| compound | symmetry | system | method | remark | result | lab value |
|---|---|---|---|---|---|---|
| rhombohedral Lu2Pt8GaSb | R3m | - | GGA-PBEsol | - | heat of formation -0.7 eV atom⁻¹ | - |
| orthorhombic MgDyCr | Pnma | - | GGA-PBE | - | atomic volume 23 Å^3/atom | - |
| B32 lithium aluminide | - | +3% uniaxial strain along [001] | GGA-PBE | - | DOS near EF (about ±0.2 eV) 0.175 states/eV per atom; mean Fermi velocity ⟨vF⟩ 5.894 10⁵ m/s; strain energy Es 1.462 meV atom⁻¹; uniaxial stress σ (positive in tension) 1.151 GPa | - |
| HfTaCSi | R3m | - | SevenNet-0 (machine-learned potential) | - | elastic constant C44 88.28 GPa; Poisson's ratio from the Hill-averaged bulk and shear moduli 0.324; longitudinal sound velocity vl (polycrystalline) 4.878 km s⁻¹; S-wave velocity of the polycrystalline material 2.489 km s⁻¹; Debye temperature from elastic constants 338.0 K | - |
| LiFe2ZnAs2 | P4mm | +2% uniaxial strain along [001], other dimensions held | GGA-PBE | without LO-TO splitting | highest phonon wavenumber at q = 0 (without LO–TO splitting) 369 cm^-1 | - |
| trigonal In3Ga5Te3Se5 | P3m1 | -3% biaxial strain in the (0001) plane | PBE+D3(BJ) | - | atomic volume 27 Å^3/atom | - |
| orthorhombic ordered AlP0.8As0.2 | Imm2 | - | r²SCAN | - | direction-averaged hole mass mh (harmonic mean) 0.450 m0 | - |
| FeNi9 | P-6m2 | - | GGA-PBE | - | net magnetic moment μ 0.8 Bohr magnetons per atom | Fe0.1Ni0.9 (alloy, Fm-3m): saturation moment per atom 0.868 μB (5 K, SQUID magnetometry) |
| Mg2CrWO8 | Amm2 | - | CHGNet 0.3.0 (machine-learned potential) | - | bulk modulus K 46 GPa | - |
| orthorhombic PtSn4 | Ccce | - | TPSS | doubtful: it includes the strain energy of another functional's geometry | heat of formation -0.3 eV atom⁻¹ | - |
| rhombohedral ordered In0.8Ga0.2Sb | R3m | at 3 GPa | PET-OMat-S (machine-learned potential) | - | atomic volume 33 Å^3/atom | - |
| monoclinic Ge2Bi2Te5 | Cm | +3% biaxial strain in the (010) plane | GGA-PBE | - | theoretical lowest direct band-gap energy E_dir 0.475 eV | - |